DFT results

crystal & symmetry & system & method & result & measured \\
\hline
Nb$_2$Si & I4/mcm & - & GGA-PBEsol & lowest zone-center optical phonon frequency (negative if imaginary) 139.4 cm^-1 & - \\
PtBaAs$_2$ & Cmcm & - & SevenNet-l3i5 (machine-learned potential) & lowest zone-center optical phonon frequency (negative if imaginary) 50.15 cm^-1 & - \\
ordered BaGa$_{0.5}$Al$_{0.5}$ & R3m & - & GGA-PBEsol & lowest zone-center optical phonon frequency (negative if imaginary) 51.96 cm^-1 & - \\
KGeBi & R3m & - & PET-OMat-S (machine-learned potential) & lowest zone-center optical phonon frequency (negative if imaginary) 72.56 cm^-1 & - \\
Al$_9$Nb$_2$Ti & Fmmm & P = 7.5 GPa & GGA-PBEsol & lowest zone-center optical phonon frequency (negative if imaginary) 133.6 cm^-1 & - \\
PdAuCa$_2$ & P4/mmm & - & HSE06 hybrid DFT & lowest zone-center optical phonon frequency (negative if imaginary) 30.60 cm^-1 & - \\
CuSrGe & I4$_1$md & - & HSE06 hybrid DFT & lowest zone-center optical phonon frequency (negative if imaginary) 86.87 cm^-1 & - \\
CoZrAs & F$\bar{4}$3m & under biaxial strain of -1.2% in the (001) plane & PET-OMat-S (machine-learned potential) & lowest zone-center optical phonon frequency (negative if imaginary) 206.8 cm^-1; average κ$_L$ at room temperature 20.03 W m-1 K-1; κ$_{ph}$(300 K) perpendicular to the c axis 20.14 W m-1 K-1; c-axis phonon thermal conductivity κ$_{ph}$ at room temperature 19.81 W m-1 K-1; average κ$_L$ at room temperature (isotopically pure) 20.66 W m-1 K-1 & - \\
full-Heusler AlCo$_2$Cr & - & under biaxial strain of +2% in the (001) plane & PET-OMat-S (machine-learned potential) & lowest zone-center optical phonon frequency (negative if imaginary) 212.7 cm^-1 & - \\
marcasite FeS$_2$ & Pnnm & under biaxial strain of +0.75% in the (001) plane & r2SCAN meta-GGA & lowest zone-center optical phonon frequency (negative if imaginary) 209.6 cm^-1; average κ$_L$ at room temperature 50.43 W m-1 K-1; average κ$_L$ at room temperature (isotopically pure) 54.56 W m-1 K-1 & unstrained FeS2 (Pa-3): thermal conductivity 47.8 W/(m K) (single crystal, 295 K) \\
CuSc$_3$O & Pm$\bar{3}$m & - & DFT-LDA & lowest zone-center optical phonon frequency (negative if imaginary) 120.8 cm^-1 & - \\
Fe3Si & Fm-3m & -3.6% uniaxial strain along [110] & r2SCAN meta-GGA & lowest zone-center optical phonon frequency (negative if imaginary) 236.3 cm^-1 & - \\